{"compound": "orthorhombic AgCuAuSn", "space_group": "Pmmm, orthorhombic", "method": "SG4", "density of states N(E) averaged over approximately EF ± 0.2 eV [states/eV per atom]": 0.297}
{"compound": "tetragonal MnNi5Pd2", "space_group": "I4/mmm, tetragonal", "method": "r2SCAN", "density of states N(E) averaged over approximately EF ± 0.2 eV [states/eV per atom]": 0.809, "spin polarization around the Fermi energy [%]": -58.77, "highest spin moment of any atom [μ_B]": 3.603}
{"compound": "tetragonal Hf4Ru5Zn", "space_group": "P4/mmm, tetragonal", "system": "under an applied pressure of 10 GPa", "method": "PBEsol", "density of states N(E) averaged over approximately EF ± 0.2 eV [states/eV per atom]": 0.344}
{"compound": "orthorhombic ordered In0.5Ga0.5As", "space_group": "Pmm2, orthorhombic", "method": "r2SCAN", "density of states N(E) averaged over approximately EF ± 0.2 eV [states/eV per atom]": 0.360}
{"compound": "orthorhombic NiPt", "space_group": "Pmma, orthorhombic", "method": "r2SCAN", "density of states N(E) averaged over approximately EF ± 0.2 eV [states/eV per atom]": 0.912, "mean magnitude of the group velocity on the Fermi surface [10⁵ m/s]": 3.539, "spin polarization around the Fermi energy [%]": -63.39, "highest spin moment of any atom [μ_B]": 0.952, "expt.": "Ni0.5Pt0.5 (alloy, Fm-3m): ordered moment = 0.28 μB (for Ni, magnetic diffuse neutron scattering)"}
{"compound": "monoclinic Sc4GeAsTe2", "space_group": "P2/m, monoclinic", "method": "PBEsol+SOC", "density of states N(E) averaged over approximately EF ± 0.2 eV [states/eV per atom]": 0.348}
{"compound": "Mn2Rh3As", "space_group": "P-3m1", "method": "PBEsol", "density of states N(E) averaged over approximately EF ± 0.2 eV [states/eV per atom]": 0.697, "spin polarization around the Fermi energy [%]": -6.00, "highest spin moment of any atom [μ_B]": 3.692}
{"compound": "orthorhombic Sr4GaSi3", "space_group": "Pmm2, orthorhombic", "system": "under uniaxial strain of +0.5% in the [001] direction", "method": "PBEsol", "density of states N(E) averaged over approximately EF ± 0.2 eV [states/eV per atom]": 0.396, "strain-induced change in total energy [meV/atom]": 0.128, "longitudinal stress in uniaxial tension (+) or compression (−) [GPa]": 0.269}
{"compound": "HfW3C2N2", "space_group": "C2/m", "method": "HSE06", "density of states N(E) averaged over approximately EF ± 0.2 eV [states/eV per atom]": 0.117}
{"compound": "cubic AlTe", "space_group": "Fm-3m, cubic", "method": "PBEsol", "density of states N(E) averaged over approximately EF ± 0.2 eV [states/eV per atom]": 0.436, "mean magnitude of the group velocity on the Fermi surface [10⁵ m/s]": 10.03}
{"compound": "Hf2TiMoN2", "space_group": "Amm2", "method": "PBEsol", "density of states N(E) averaged over approximately EF ± 0.2 eV [states/eV per atom]": 0.541}
{"compound": "orthorhombic TiTa2C", "space_group": "Cmmm, orthorhombic", "method": "r2SCAN", "density of states N(E) averaged over approximately EF ± 0.2 eV [states/eV per atom]": 0.561, "mean magnitude of the group velocity on the Fermi surface [10⁵ m/s]": 3.416}
{"compound": "hexagonal MgYCu2", "space_group": "P63/mmc, hexagonal", "method": "LDA (VWN)", "density of states N(E) averaged over approximately EF ± 0.2 eV [states/eV per atom]": 0.744}
{"compound": "cubic Mo3Au", "space_group": "Pm-3n, cubic", "method": "HSE06", "density of states N(E) averaged over approximately EF ± 0.2 eV [states/eV per atom]": 0.533, "isotropic shear modulus μ (Hill approximation) [GPa]": 54.31, "Young's modulus (Voigt–Reuss–Hill average) [GPa]": 152.7, "single-crystal elastic constant C11 [GPa]": 489.6, "single-crystal elastic constant C12 [GPa]": 162.0, "single-crystal elastic constant C44 [GPa]": 20.14}
{"compound": "rhombohedral HgTi2C", "space_group": "R-3m, rhombohedral", "method": "MS0", "density of states N(E) averaged over approximately EF ± 0.2 eV [states/eV per atom]": 0.459, "mean magnitude of the group velocity on the Fermi surface [10⁵ m/s]": 3.909}
{"compound": "hexagonal Ti2SnN", "space_group": "P63/mmc, hexagonal", "system": "under biaxial strain of -2% in the (0001) plane", "method": "PBEsol", "density of states N(E) averaged over approximately EF ± 0.2 eV [states/eV per atom]": 0.666, "strain-induced change in total energy [meV/atom]": 3.063, "mean in-plane stress σ∥ (positive = tensile) [GPa]": -2.118}
{"compound": "monoclinic Hg2AlBi5", "space_group": "Cm, monoclinic", "system": "at the lattice parameters of Hg2InBi5", "method": "r2SCAN", "density of states N(E) averaged over approximately EF ± 0.2 eV [states/eV per atom]": 0.406}
{"compound": "orthorhombic Ba2AgAuIn", "space_group": "Imm2, orthorhombic", "system": "+2.4% uniaxial deformation along [010], cell otherwise fixed", "method": "LDA", "density of states N(E) averaged over approximately EF ± 0.2 eV [states/eV per atom]": 0.695}
{"compound": "TaB", "space_group": "Cmcm", "system": "+1% biaxial strain in the (001) plane, other dimensions held", "method": "r2SCAN", "density of states N(E) averaged over approximately EF ± 0.2 eV [states/eV per atom]": 0.204, "mean magnitude of the group velocity on the Fermi surface [10⁵ m/s]": 6.794, "strain-induced change in total energy [meV/atom]": 4.827, "mean in-plane stress σ∥ (positive = tensile) [GPa]": 6.867}
{"compound": "LaAgIn5", "space_group": "P4/mmm", "method": "rev-vdW-DF2", "density of states N(E) averaged over approximately EF ± 0.2 eV [states/eV per atom]": 0.469}
{"compound": "tetragonal FeRh2Al3", "space_group": "P4/mmm, tetragonal", "system": "+3.6% shear deformation between [100] and [001]", "method": "PBEsol", "density of states N(E) averaged over approximately EF ± 0.2 eV [states/eV per atom]": 0.555, "strain-induced change in total energy [meV/atom]": 6.543, "τ [GPa]": 4.662}
{"compound": "monoclinic HfZr2STe5", "space_group": "Cm, monoclinic", "system": "under biaxial strain of +0.5% in the (001) plane", "method": "rev-vdW-DF2", "density of states N(E) averaged over approximately EF ± 0.2 eV [states/eV per atom]": 0.257, "strain-induced change in total energy [meV/atom]": 0.214, "mean in-plane stress σ∥ (positive = tensile) [GPa]": 0.260}
{"compound": "orthorhombic Mg3YLu2Pd2Au", "space_group": "Amm2, orthorhombic", "method": "MS2", "density of states N(E) averaged over approximately EF ± 0.2 eV [states/eV per atom]": 0.756}
{"compound": "tetragonal Sb2InSn", "space_group": "P4/mmm, tetragonal", "system": "under biaxial strain of -2% in the (001) plane", "method": "HISS", "remark": "doubtful: the k-mesh, or the interpolation on it, may be too coarse", "density of states N(E) averaged over approximately EF ± 0.2 eV [states/eV per atom]": 0.426, "mean magnitude of the group velocity on the Fermi surface [10⁵ m/s]": 9.541}